Calculated properties

## YbCu2Ge2 [I4/mmm]
phonons alone in r²SCAN, at 300 K results
mean free path of conduction electrons at room temperature with the r2SCAN meta-GGA: 12.7 nm

## cubic Rb2Pt intermetallic [Fm-3m]
r²SCAN results
net spin moment: 0.00 μB/atom

## orthorhombic Zn6Ge3Se5S7 [P2221]
HSE results
calculated Eg (direct): 2.50 eV

## orthorhombic titanium tungsten copper germanide Ti5WCuGe [Pmm2]
GGA-PBEsol results
calculated VBM–CBM gap: 0.00 eV

## trigonal CsTiOF3 [P31m]
r²SCAN results
pressure coefficient of the mean refractive index: 22.48 10⁻³ per GPa
maximum stress-optic constant C: 28.72 per TPa
max. AOFM for longitudinal acoustic waves: 79.7 10⁻¹⁵ s³/kg
maximum Brillouin figure of merit n⁷p²/(ρv): 600.8 10⁻⁹ m² s/kg

## orthorhombic cesium radium lutetium sulfide CsRa2LuS4 [Cmmm]
r²SCAN+rVV10 results
net spin moment: 0.00 μB/atom

## rhombohedral Cd(NH3)I [R-3m]
HSE06+D3 results
calculated Eg (direct): 2.48 eV
density: 4.32 g/cm3

## rhombohedral cesium dititanate (Cs2Ti2O5) [R-3m]
r²SCAN+rVV10 results
net spin moment: 0.00 μB/atom

## trigonal lithium hydride Li2H [P-3m1]
optB86b-vdW results
density: 0.71 g/cm3
energy relative to competing phases: 50 meV atom⁻¹
density of states at the Fermi level: 0.17 per eV per atom

## tetragonal HgZnGeS4 [I-4]
r²SCAN results
hole effective mass in the heaviest direction: 6.55 m_e
energy separation to the next band at the valence band maximum: 0.31 eV
smallest direct gap between the first and second conduction bands near the band edge: 1.40 eV
smallest energy separation to the next band among states near the valence band maximum: 0.00 eV
magnitude of the exchange splitting of the conduction band edge: 0.00 eV
depth of the highest opposite-spin valence state below the valence band maximum: 0.00 eV

## Ga4Te7Cl2 [P2/m]
r²SCAN+rVV10, averaged at 300 K results
direction-averaged hole mass: 0.66 m_e

## Na6ZnS4 [P63mc]
r²SCAN+rVV10 results
hydrostatic charge constant (dh): 3.0 pC/N
minimum principal strain per unit electric field along the polar axis: -4.8 pC/N
largest shear component of the piezoelectric tensor dij: 14.6 pC/N
largest squared coupling factor of the thickness-shear mode: 5.5 %

## YIr2 [P63/mmc]
r²SCAN results
density: 14.71 g/cm3
atomisation energy per atom: 6.99 eV per atom
density of states at the Fermi level: 0.226 per eV per atom

## orthorhombic metaboric acid (HBO2) [P212121]
r²SCAN results
density: 2.58 g/cm3
atomisation energy per atom: 5.53 eV per atom
observed: HBO2 (cubic, P-43n): density 2.487 g/cm³ (single crystal)

## rhombohedral SrHfZrSnO6 [R3]
r²SCAN+rVV10 results
energy relative to competing phases: 112 meV atom⁻¹

## tetragonal sodium aluminum selenide NaAlSe2 [I-42d]
r²SCAN+rVV10 results
atomic volume: 25.6 A^3/atom
observed: NaAlSe2 (C2/c): volume 24.88 Å³/atom (diffraction)